First-principles data

| Crystal | Space group | Case | Theory | Remark | Result | experiment |
|---|---|---|---|---|---|---|
| FeCoPdNi | Pmmm | - | PW91 | - | DOS within ~0.4 eV of E<sub>F</sub> 0.776 states/eV per atom; DOS spin polarization near E<sub>F</sub> -54.81 %; maximum site-projected spin moment 2.886 Bohr magnetons | - |
| HfCo2 | Fd-3m | - | r²SCAN | - | formation enthalpy -0.21 eV atom⁻¹ | formation enthalpy -118.2 kJ/mol (298 K, direct synthesis calorimetry) |
| Ge<sub>2</sub>Sb<sub>2</sub>S<sub>5</sub> | - | two-dimensional crystal, two layers, parallel, S over Sb | LDA | - | CBM depth below vacuum 5.16 eV | - |
| SnGe<sub>3</sub>Te<sub>4</sub> | Cm | - | GGA-PBEsol | - | average volume per atom 27.4 Å³/atom | - |
| HfFeNi | Imma | 1 + 1 superlattice | LDA (VWN) | - | DOS within ~0.4 eV of E<sub>F</sub> 1.138 states/eV per atom; DOS spin polarization near E<sub>F</sub> -27.81 %; maximum site-projected spin moment 1.399 Bohr magnetons | - |
| HfVAl2Sb2 | F222 | - | GGA-PBE | - | DOS within ~0.4 eV of E<sub>F</sub> 0.521 states/eV per atom | - |
| FeNiB2 | Pmc21 | - | SCAN | doubtful: it includes the strain energy of another functional's geometry | formation enthalpy -0.24 eV atom⁻¹ | - |
| tin disulfide (SnS<sub>2</sub>) | - | two-dimensional crystal, two layers, parallel, S over Sn | LDA | - | ionisation energy 6.90 eV | - |
| YOCl | P4/nmm | - | TPSS | - | average volume per atom 16.9 Å³/atom | volume 16.75 Å³/atom (diffraction) |
| SnSi<sub>2</sub> | I4<sub>1</sub>/amd | - | GGA-PBEsol | - | average volume per atom 24.4 Å³/atom | - |
| O₆SSeSr₂ | P-1 | superlattice, 2/2 stacking | MACE-MPA-0 (machine-learned potential) | - | arithmetic mean of the Voigt and Reuss shear moduli 23.14 GPa; isotropic Young's modulus in the Voigt–Reuss–Hill (VRH) scheme 60.49 GPa; Poisson's ratio from the Hill-averaged bulk and shear moduli 0.307; longitudinal wave speed c<sub>L</sub> in a polycrystal 4.518 km/s; shear sound speed (polycrystalline) 2.384 km/s; θ<sub>D</sub>^el 317.6 K | - |
| In<sub>2</sub>B<sub>2</sub>N<sub>2</sub>SbAs | R3m | 1 + 1 superlattice | r²SCAN | - | average volume per atom 16.1 Å³/atom | - |
| MgCdTe2 | P-4m2 | - | HSE06@PBE | - | theoretical VBM–CBM gap 2.26 eV | - |
| lead iodide (PbI<sub>2</sub>) | - | two-dimensional crystal, two layers, turned 180°, I over a deeper I | r²SCAN+D3(BJ) | - | bilayer binding energy 0.160 J/m^2 | - |
| TaNb3BiAsP2 | Pmm2 | 1 + 1 superlattice | PET-OMAD-S (machine-learned potential) | - | arithmetic mean of the Voigt and Reuss shear moduli 62.98 GPa; isotropic Young's modulus in the Voigt–Reuss–Hill (VRH) scheme 166.9 GPa; frequency of the highest optical mode at Γ in the computed cell 361.9 cm-1; Poisson's ratio from the Hill-averaged bulk and shear moduli 0.325; longitudinal wave speed c<sub>L</sub> in a polycrystal 5.073 km/s; shear sound speed (polycrystalline) 2.583 km/s | - |
| Ge<sub>2</sub>SSe | Cm | - | GW (G0W0@PBE) | doubtful: the step to a band edge, which was taken from another method's bands, may not hold here | theoretical VBM–CBM gap 0.20 eV | Ge2SSe (alloy, Pnma): band gap 1.38 eV (polarised absorption and photoreflectance) |
| HgPbMg<sub>2</sub>Se<sub>4</sub> | P3m1 | 2 + 2 superlattice | MS2 | - | harmonic mean of the directional hole effective masses 0.309 mₑ | - |
| Cs<sub>2</sub>Ca<sub>2</sub>Br<sub>3</sub>Cl<sub>3</sub> | P-6m2 | 1 + 1 superlattice | PET-OMAD-S+D3(BJ) (machine-learned potential) | - | average volume per atom 31.8 Å³/atom | - |
| Ge2STe | Pmc21 | - | HSE06@PBE | - | theoretical VBM–CBM gap 1.34 eV | - |
| indium(I) bromide (InBr) | Cmcm | - | GGA-PBE | - | CBM effective mass 0.21 mₑ | - |
| ErThAu<sub>2</sub> | Pmma | 1 + 1 superlattice | r²SCAN | - | magnetization M 0.67 μ_B/atom | - |
| NbCrAlC | P63mc | - | GGA-PBE | doubtful: it includes the strain energy of another functional's geometry | formation enthalpy -0.29 eV atom⁻¹ | - |
| TiGaAl2Sb2As2 | Pmm2 | 4 + 4 superlattice | GGA-PBE | - | average volume per atom 27.2 Å³/atom | - |
| BiSbSeTe<sub>2</sub> | - | two-dimensional crystal, two layers, parallel, Te over Te | PBE+D3(BJ) | - | bilayer binding energy 0.243 J/m^2 | - |